DFT results

crystal; space group; system; theory; remark; result; experiment
Cs4CdNi3F12; R-3m; +3.6% biaxial strain in the (0001) plane; r²SCAN; doubtful; CBM effective mass 6.51 m₀; -
purple gold (AuAl2); -; at 4 GPa; LDA; -; computed bandgap 0.00 eV; AuAl2 (Fm-3m) at ambient pressure: band gap = 0 eV (a metal, no gap)
Si2N2O; #36; -1% uniaxial strain along [100]; BLYP+D3; -; harmonic mean of the directional hole effective masses 2.286 m₀; -
In8P3As5; Pm; Pm order with 46% unlike pairs; r²SCAN; -; V/N 27.4 A^3/atom; -
Ga2B3N3As2; #8; -; GGA-PBE; -; computed bandgap 0.49 eV; -
Ba2YTaO6; #225; +2% uniaxial strain along [110], other dimensions held; HSE06@PBE; -; computed bandgap 5.05 eV; unstrained Ba2YTaO6 (Fm-3m): band gap = 4.6 eV (powder, diffuse reflectance)
rock-salt ZrC; #225; -; MACE-MPA-0 (machine-learned potential); without LO-TO splitting; ω_max(Γ) 359 1/cm; zone-centre TO phonon = 13 THz (zone-centre optical mode, TO and LO not distinguished)
KNO3; #160; -; GW (G₀W₀@PBE); -; computed bandgap 7.33 eV; -